* alpha-Ta2C (space group #164), at p = 6 GPa: PBEsol volume 13 Å³ per atom [experiment: Ta2C (P-3m1) at ambient pressure: volume = 13.77 Å³/atom (293 K, diffraction)]
* RePt (space group #51): PET-OMAD-S (machine-learned potential) volume 15 Å³ per atom
* MgAgSn (space group #216): PBEsol volume 22 Å³ per atom
* auricupride (AuCu3), at p = 8 GPa: LDA volume 12 Å³ per atom [experiment: AuCu3 (Pm-3m) at ambient pressure: volume = 13.08 Å³/atom (diffraction)]
* TaZr2TiN4 (space group P4/mmm): PBE volume 11 Å³ per atom
* PtS (space group P42/mmc): PW91 volume 19 Å³ per atom [experiment: volume = 18.36 Å³/atom (diffraction)]
* K5Na3O4 (space group #215): PET-OMAD-S (machine-learned potential) volume 19 Å³ per atom
* B2 CoAl (space group #221), biaxially strained by +1.5% in the (111) plane: LDA volume 11 Å³ per atom
* zinc-blende ZnO, biaxially strained by -1.2% in the (001) plane: PBE volume 12 Å³ per atom [experiment: unstrained ZnO (P63mc): volume = 11.80 Å³/atom (diffraction)]
* antifluorite K2Te: PET-OMat-S (machine-learned potential) volume 47 Å³ per atom [experiment: volume = 45.15 Å³/atom (diffraction)]
* TaVAl6 (space group #65): PBEsol volume 15 Å³ per atom
* cubic SrCl2, at p = 1.5 GPa: optB88-vdW volume 28 Å³ per atom [experiment: SrCl2 (Fm-3m) at ambient pressure: volume = 28.30 Å³/atom (diffraction)]
* MgCdTe2 (space group #156): revTPSS volume 35 Å³ per atom
* hexagonal diamond Si (space group P63/mmc), +1% biaxial strain in the (0001) plane: r2SCAN volume 20 Å³ per atom [experiment: unstrained Si (Fd-3m): volume = 20.02 Å³/atom (300 K, diffraction)]
* BN (space group #194): rev-vdW-DF2 volume 5 Å³ per atom [experiment: BN (F-43m): volume = 5.91 Å³/atom (diffraction)]
* CdHgTe2 (space group R3m): PET-OMAD-S (machine-learned potential) volume 34 Å³ per atom
* ZnSe, biaxially strained by +1% in the (111) plane: AM05 volume 23 Å³ per atom [experiment: unstrained ZnSe (F-43m): volume = 22.55 Å³/atom (diffraction)]
* L10 PtZn, at p = 7.5 GPa: LDA volume 13 Å³ per atom [experiment: PtZn (P4/mmm) at ambient pressure: volume = 14.40 Å³/atom (diffraction)]
* MgZnO2 (space group #123), biaxially strained by +1.6% in the (110) plane: PBEsol volume 10 Å³ per atom
* layered α-LiAlO2, biaxially strained by -0.8% in the (11-20) plane: PBE volume 8 Å³ per atom [experiment: unstrained LiAlO2 (P41212): volume = 10.52 Å³/atom (diffraction)]
* SrAl4 (space group #139): r2SCAN volume 22 Å³ per atom
* MgGeN2 (space group #122): PET-OMAD-S+D3(BJ) (machine-learned potential) volume 12 Å³ per atom
* LaAl2Ge2 (space group #164): r2SCAN volume 22 Å³ per atom [experiment: volume = 22.43 Å³/atom (diffraction)]
* TiN, +1.6% axial strain in the [111] direction: PET-OMAD-S (machine-learned potential) volume 9 Å³ per atom [experiment: unstrained TiN (Fm-3m): volume = 9.49 Å³/atom (diffraction)]
* Cr3Ga (space group #223): LDA volume 11 Å³ per atom [experiment: volume = 12.58 Å³/atom (diffraction)]
* cristobalite-type BAsO4, biaxially strained by +0.5% in the (001) plane: MACE-MPA-0 (machine-learned potential) volume 12 Å³ per atom [experiment: unstrained BAsO4 (I-4): volume = 11.26 Å³/atom (diffraction)]
* RbAuTe (space group #194): PBEsol volume 33 Å³ per atom [experiment: volume = 32.81 Å³/atom (diffraction)]
* CdZnSe2 (space group #115), -2% axial strain in the [001] direction: PET-OMAD-S (machine-learned potential) volume 25 Å³ per atom
* hexagonal Ag2O (space group #164): LDA volume 13 Å³ per atom [experiment: Ag2O (Pn-3m): volume = 17.50 Å³/atom (diffraction)]
* NbC (space group Cmcm): PET-OMat-S (machine-learned potential) volume 13 Å³ per atom [experiment: NbC (Fm-3m): volume = 11.16 Å³/atom (diffraction)]
* Nb3Al5 (space group #123): LDA volume 16 Å³ per atom
* W (space group Im-3m), -1% biaxial strain in the (111) plane: r2SCAN volume 16 Å³ per atom [experiment: unstrained W (Im-3m): volume = 15.85 Å³/atom (298 K, diffraction)]